DFT results

crystal & space group & case & lab value & functional & IP [eV] \\
\hline
monoclinic titanium orthosilicate(100) slab & No. 12 & 8.9 Å thin film & - & PBE & 5.81 \\
rhombohedral SnBiSbTe4 & No. 160 & two-dimensional crystal, 1-layer & - & optB88-vdW & 5.31 \\
MgZnO2 & R3m & (11-20) surface, 4.8 Å film & - & PBEsol & 5.56 \\
ferroelectric LiTaO3 & R3c & (11-20) surface, 7.7 Å film & - & RPBE & 6.86 \\
magnesium sulfide & - & thin film exposing the (001) face, ≈10 Å thick, Mg → Cd substitution at the outermost Mg sites & - & PBEsol & 4.89 \\
ceria (cerium dioxide) & - & (111)-oriented surface, 6.3 Å thin film & CeO2 (Fm-3m): ionisation energy = 7.7 eV (film, (111) face, photoelectron spectroscopy) & TPSS & 6.23 \\
HgTe & - & (110) film, about 14 Å thick & - & PBE & 4.91 \\
CuPt-ordered InAlP2(11-20) slab & No. 160 & 8.0 Å thin film & - & AM05 & 5.32 \\
hexagonal HCdOCl(11-20) slab & No. 186 & 9.1 Å thin film & - & LDA & 7.23 \\
HgSbS3 & - & two-dimensional crystal & - & PBEsol & 6.18 \\
rock salt lithium hydride(001) slab & - & 22.1 Å thin film & - & r2SCAN & 4.30 \\
indium antimonide & - & thin film exposing the (110) face, ≈12 Å thick, Sb → P substitution at the outermost Sb sites & - & HSE06@PBE & 5.02 \\